DFT results

CsLaCdSe3 (Cmcm) by r²SCAN → atomic volume 34.6 Å^3/atom
Fe2AlS2 (I4/mmm) by MS-PBEl → atomic volume 15.6 Å^3/atom
Li2HPS4 (P1), -1% uniaxial strain along [100] by HSE06 → atomic volume 19.1 Å^3/atom
ordered Hf0.5Zr0.5S1.75Se0.25 (P3m1), -1% uniaxial strain along [0001] by HSE06+D3 → atomic volume 23.1 Å^3/atom
Co2CrGaO6 (R3), -1.6% biaxial strain in the (0001) plane by PBEsol → atomic volume 8.8 Å^3/atom
sodium hydrogen selenide (P21/m) by SevenNet-0+D3(BJ) (machine-learned potential) → atomic volume 18.0 Å^3/atom
V3Pd2Pt (P4/mmm), +1.6% uniaxial strain along [110] by PET-OMat-S (machine-learned potential) → atomic volume 14.3 Å^3/atom
Mo2SnC (R3m) by PET-OMat-S (machine-learned potential) → atomic volume 14.9 Å^3/atom
ZrIr6Al (P4/mmm), +2% uniaxial strain along [001] by PET-MAD-S 1.6 (machine-learned potential) → atomic volume 14.9 Å^3/atom
InAl5P3Sb3 (P3m1), +0.8% biaxial strain in the (0001) plane by PET-OMat-S (machine-learned potential) → atomic volume 26.4 Å^3/atom
LaLuCu2O6 (R32), at 12 GPa by MACE-MPA-0 (machine-learned potential) → atomic volume 10.6 Å^3/atom
Mo7Co (Im-3m) by r2SCAN+rVV10 → atomic volume 15.1 Å^3/atom
Se2S (P21), at 2 GPa by PET-OMAD-S+D3(BJ) (machine-learned potential) (remark: doubtful) → atomic volume 20.5 Å^3/atom
WMoRu5Ir (C2) by PBEsol → atomic volume 13.9 Å^3/atom
TiPdAu (I4mm), -1% uniaxial strain along [110] by SOGGA → atomic volume 15.4 Å^3/atom
Zr6FeIn5 (Immm) by PET-OMat-S (machine-learned potential) → atomic volume 21.3 Å^3/atom
YScZnIn (P-43m) by PET-MAD-S 1.6 (machine-learned potential) → atomic volume 22.5 Å^3/atom
ordered SrHf0.5Zr0.5P2 (P2/m), P2/m order with 46% unlike pairs by PBEsol → atomic volume 22.0 Å^3/atom
In2CS (I-42d) by MS2 → atomic volume 20.6 Å^3/atom
ZrCuAl (Imma) by PBEsol → atomic volume 15.9 Å^3/atom
GeSb4S7 (P-3m1), -0.75% biaxial strain in the (0001) plane by rev-vdW-DF2 → atomic volume 23.3 Å^3/atom
Ni2SiGe (Fm-3m) by rev-vdW-DF2 → atomic volume 12.4 Å^3/atom
BaCaNH (P63mc) by LDA → atomic volume 18.1 Å^3/atom
PbHgSe2 (P3m1) by r2SCAN-L → atomic volume 30.6 Å^3/atom
NaZnBi (P4/nmm) by PBEsol → atomic volume 25.4 Å^3/atom
Si6C5Sn (P3m1), at 1.5 GPa by rev-vdW-DF2 → atomic volume 12.6 Å^3/atom
FeCo4Ni2 (R3m), -0.5% biaxial strain in the (0001) plane by MEAM (force field) → atomic volume 11.1 Å^3/atom
Zr3PO (R3c), R3 order with 100% unlike pairs by SevenNet-l3i5 (machine-learned potential) (remark: doubtful: it relaxed to a cell whose proportions differ from the given one's by over 8%) → atomic volume 17.3 Å^3/atom
Li3In2 (R-3m), -0.5% biaxial strain in the (0001) plane by PET-OMat-S (machine-learned potential) → atomic volume 18.9 Å^3/atom; vs experimental value: unstrained Li3In2 (R-3m): volume 19.18 Å³/atom (diffraction)
ordered Mg0.5Zn0.5Pt3 (Fm-3m), -0.8% biaxial strain in the (111) plane by HISS → atomic volume 14.6 Å^3/atom
C2N2S2Se (Pnma) by PET-OMat-S+D3(BJ) (machine-learned potential) → atomic volume 19.0 Å^3/atom; vs experimental value: volume 20.39 Å³/atom (diffraction)
NiCu3Al8 (C222), at 12 GPa by PBEsol → atomic volume 13.1 Å^3/atom